- In4NP2Sb in #115: hybrid DFT (HSE06) calculated band gap 0.00 eV
- BaAl2Sn3 in P6/mmm, on the lattice of BaGa2Sn3: DFT-PBEsol calculated band gap 0.00 eV
- MAX-phase Ta2GaC, +2.4% biaxial strain in (0001), no Poisson relaxation: MS-PBEl calculated band gap 0.00 eV
- In2Ga2PAs3 in #25: DFT (r2SCAN) calculated band gap 0.51 eV
- TaAs2 (tantalum diarsenide) in #2: DFT-PBEsol calculated band gap 0.00 eV
- BaPd2P2 in #123: LAK calculated band gap 0.00 eV
- BaMgS2 in Cmcm: hybrid DFT (HSE06) calculated band gap 3.24 eV
- ordered Mg0.875Zn0.125 in #225: hybrid DFT (HSE06) calculated band gap 0.00 eV
- SrHfV2O8 in #12, uniaxial [001] strain of -0.75%: DFT-PBEsol calculated band gap 3.03 eV
- AuAlS2 in I4/mcm, on the lattice of InAlS2: SG4 calculated band gap 0.00 eV
- CuNbO3 in #12, biaxially strained by +1% in the (001) plane: GW (G0W0 from r2SCAN) calculated band gap 2.33 eV; vs lab value: unstrained CuNbO3 (C2/m): band gap = 2.0 eV
- Ca6SSe3Te2 in #12: MS-PBEl calculated band gap 2.08 eV
- GaAl4As4Bi in #119: hybrid DFT (HSE06) calculated band gap 1.14 eV
- AgZnCl3 in #36: HSE06+D3(BJ) calculated band gap 3.91 eV
- beta-krypton difluoride in #136: DD-r2SCANH calculated band gap 7.44 eV
- wurtzite zinc(II) selenide, uniaxial [1-100] strain of +2%: DFT (LDA) calculated band gap 1.01 eV; vs lab value: unstrained ZnSe (wurtzite, P63mc): band gap = 2.8 eV
- ZnHgSn2As4 in #82: HISS calculated band gap 0.50 eV
- CdBeSSe in #31: DD-r2SCANH calculated band gap 3.53 eV
- InAlPAs in #17: HSEsol calculated band gap 1.82 eV
- Cu4AgIn in #65: DFT-PBEsol calculated band gap 0.00 eV
- Cs2MoOBr5 in #107, cell parameters taken from Cs2MoOCl5: hybrid DFT (HSE06) calculated band gap 2.29 eV
- In5AlN3P3 in #156, +1.8% [0001]/[1-100] shear strain: DFT-PBEsol calculated band gap 0.00 eV
- Ba2CuAu in R3m: hybrid DFT (HSE06) calculated band gap 0.00 eV
- Ti3AsN2 in #194: DFT (r2SCAN) calculated band gap 0.00 eV